Computed values

formula & space group & system & functional & remark & result & observed \\
\hline
half-Heusler ScPtSb & F-43m & - & PBEsol & - & D_calc 9.557 g cm⁻³; nearest-neighbor distance averaged over all atoms 2.733 angstrom; lattice parameter a 6.312 angstrom; mean bond length between the Sc site and its 4 nearest neighbours 2.733 angstrom & a = 6.312 Å (powder) \\
YLuO3 & R32, No. 155 & (11-20) in-plane biaxial strain of +2% & PBE & - & ε⊥ (normal to the (11-20) plane) -1.701 % & - \\
YGe2NbO8 & I-4, No. 82 & +2% uniaxial strain parallel to [100] & SevenNet-l3i5 (machine-learned potential) & - & energy difference ΔE with respect to the unstrained lattice 3.157 meV/atom; stress along the uniaxial loading direction (positive for tension) 4.674 GPa & - \\
In2GaYN4 & Pm, No. 6 & -1% uniaxial strain parallel to [001] & PBEsol & - & electron effective mass m* 0.12 m₀ & - \\
GaAlO3 & R3m & +1.6% biaxial strain in the (11-20) plane & WC & - & harmonic average of the effective mass of holes over crystal directions 0.749 m₀ & - \\
PtNi3PbSi & P3m1 & - & PBE & - & calculated energy band gap 0.00 eV & - \\
Ga5P3As2 & R3m & +2.4% biaxial strain in the (0001) plane & PBE & - & electron effective mass m* 0.05 m₀ & - \\
YGa2 & P6/mmm, No. 191 & +1.5% uniaxial strain parallel to [0001] & PBEsol & without LO-TO splitting & ω_max(Γ) 277 1/cm & - \\
CsCl-type AgMg & - & - & SevenNet-0 (machine-learned potential) & - & formation energy -0.23 eV atom⁻¹ & formation enthalpy -37.6 kJ/mol (B2) \\
copper(I) telluride & Fm-3m, No. 225 & - & PBE & - & lowest optical phonon frequency at Γ (imaginary shown as negative) 90.71 1/cm & - \\
potassium hexachloroniobate(V) & F-43m, No. 216 & +2.4% equibiaxial strain in (001), other strain components zero & LDA & without LO-TO splitting & ω_max(Γ) 373 1/cm & - \\
tetragonal perovskite strontium stannate & - & +2.25% uniaxial strain parallel to [001] & PBEsol & - & electron effective mass m* 0.29 m₀ & - \\